Experimentally, CoPt3 (Pm-3m) has an ordered moment of 1.64 μB (L1_2 ordered, for Co, bulk, chemically ordered, polarized neutron scattering). When L12 CoPt3 is calculated with BEEF-vdW, the DOS near E_F (about ±0.2 eV) is 1.391 states/eV per atom, the Fermi-surface average of v_F is 3.078 10⁵ m/s, the spin polarization near the Fermi level is -40.10 % and the largest atomic spin magnetic moment is 2.040 μB. When TiTaGaC (P-3m1) (on the lattice of HfTaGaC) is calculated with r²SCAN, the DOS near E_F (about ±0.2 eV) is 0.321 states/eV per atom. We ran r2SCAN+SOC on SrTiH4 (R-3m, no. 166) (under 4 GPa pressure) and found that its DOS near E_F (about ±0.2 eV) is 0.312 states/eV per atom. We ran PBEsol on W5Al2C3 (R-3m) (-4.5% biaxial strain in the (11-20) plane, other dimensions held) and found that its DOS near E_F (about ±0.2 eV) is 0.567 states/eV per atom, its E_strained − E_unstrained is 108.2 meV atom⁻¹ and its direction-averaged in-plane stress σ_ip (positive for tension) is -32.68 GPa. When CeAu2Si2 (I4/mmm) is measured, the ordered moment is 1.29 μB (for Ce, 5 K, ordered moment of the A-type antiferromagnet). We ran LDA on CeAu2Si2 (I4/mmm, no. 139) and found that its DOS near E_F (about ±0.2 eV) is 1.888 states/eV per atom, its spin polarization near the Fermi level is 72.00 % and its largest atomic spin magnetic moment is 0.518 μB. When FeSi-type PtAl (uniaxial [110] strain of +1.5%, laterally clamped) is calculated with HSEsol, the DOS near E_F (about ±0.2 eV) is 0.153 states/eV per atom, the E_strained − E_unstrained is 3.157 meV atom⁻¹ and the tension-positive uniaxial stress is 4.714 GPa. When NbPd2 (Immm, no. 71) (under 6 GPa pressure) is calculated with HSE12s, the DOS near E_F (about ±0.2 eV) is 0.474 states/eV per atom and the Fermi-surface average of v_F is 6.858 10⁵ m/s. When Ti4Mo3 (I4/mmm, no. 139) is calculated with WC, the DOS near E_F (about ±0.2 eV) is 1.477 states/eV per atom. We ran PBEsol on Y3RuSn3Ge2 (P-62m) (-0.75% uniaxial strain along [1-100]) and found that its DOS near E_F (about ±0.2 eV) is 0.537 states/eV per atom, its E_strained − E_unstrained is -0.430 meV atom⁻¹ and its tension-positive uniaxial stress is 0.507 GPa. In experiments on unstrained Fe2AlB2 (orthorhombic Fe2AlB2 type, Cmmm), the ordered moment is 1 μB (powder, for Fe, magnetometry). We ran PBEsol on Fe2AlB2 MAB phase (under +5.4% shear between [100] and [001]) and found that its DOS near E_F (about ±0.2 eV) is 0.513 states/eV per atom, its spin polarization near the Fermi level is -11.30 %, its largest atomic spin magnetic moment is 1.203 μB, its E_strained − E_unstrained is 15.19 meV atom⁻¹ and its τ_shear is 10.11 GPa. When LaFeCN (P4/nmm, no. 129) (under 5 GPa pressure) is calculated with BLYP, the DOS near E_F (about ±0.2 eV) is 0.378 states/eV per atom. When MgLa2Zn3Al4 (P-4m2, no. 115) is calculated with r²SCAN, the DOS near E_F (about ±0.2 eV) is 0.288 states/eV per atom, the modulus of rigidity (Hill average) is 49.66 GPa, the VRH Young's modulus is 120.6 GPa, the elastic stiffness c11 is 127.6 GPa, the elastic stiffness c12 is 32.66 GPa and the elastic stiffness c13 is 50.20 GPa. When Ti3Fe4Ga (P4/mmm) (+4.5% biaxial strain in the (001) plane, other dimensions held) is calculated with TM (remark: doubtful), the DOS near E_F (about ±0.2 eV) is 0.684 states/eV per atom. We ran vdW-DF-cx on TiFe4Ir (F-43m, no. 216) (uniaxial strain ε = +2.4% along [001]) and found that its DOS near E_F (about ±0.2 eV) is 1.201 states/eV per atom, its spin polarization near the Fermi level is -12.14 % and its largest atomic spin magnetic moment is 1.693 μB. We ran WC on SrTaO3 (I4/mcm, no. 140) (uniaxial [110] strain of +1.5%, laterally clamped) and found that its DOS near E_F (about ±0.2 eV) is 0.244 states/eV per atom. When Hf3SSe2Te3 (P3m1, no. 156) ((0001) plane strained biaxially by -0.8%) is calculated with rev-vdW-DF2, the DOS near E_F (about ±0.2 eV) is 0.248 states/eV per atom, the E_strained − E_unstrained is 1.308 meV atom⁻¹ and the direction-averaged in-plane stress σ_ip (positive for tension) is -0.959 GPa. When Ba2SrIrSe6 (Fm-3m) is calculated with TM, the DOS near E_F (about ±0.2 eV) is 1.402 states/eV per atom. We ran HSE06 on Ti6IrBi (Pm-3, no. 200) (under 3 GPa pressure) and found that its DOS near E_F (about ±0.2 eV) is 0.470 states/eV per atom. When Ir2NiCu2Al5 (Cm, no. 8) ((010) in-plane biaxial strain of +3%, no out-of-plane cell relaxation) is calculated with r²SCAN, the DOS near E_F (about ±0.2 eV) is 0.350 states/eV per atom, the E_strained − E_unstrained is 20.95 meV atom⁻¹ and the direction-averaged in-plane stress σ_ip (positive for tension) is 7.666 GPa. When La2Sb2Te3 (R-3m, no. 166) is calculated with optB88-vdW, the DOS near E_F (about ±0.2 eV) is 0.883 states/eV per atom. When TiZnGa (P63/mmc) is calculated with PBEsol+SOC, the DOS near E_F (about ±0.2 eV) is 0.482 states/eV per atom. As measured, Fe3Pt (Pm-3m) has an ordered moment of 2.7 μB (for Fe). When Fe3Pt (Pm-3n) (spins up-up-down) is calculated with BEEF-vdW, the DOS near E_F (about ±0.2 eV) is 1.064 states/eV per atom, the spin polarization near the Fermi level is 4.42 %, the largest atomic spin magnetic moment is 2.834 μB and the energy relative to the FM-initialized state is 174.1 meV per Fe atom. We ran rev-vdW-DF2 on Sn2SSe3 (P3m1) (on the lattice of Mo2SSe3) and found that its DOS near E_F (about ±0.2 eV) is 0.550 states/eV per atom. When Sc2Y2GaAs5 (R-3m) is calculated with r²SCAN, the DOS near E_F (about ±0.2 eV) is 0.162 states/eV per atom.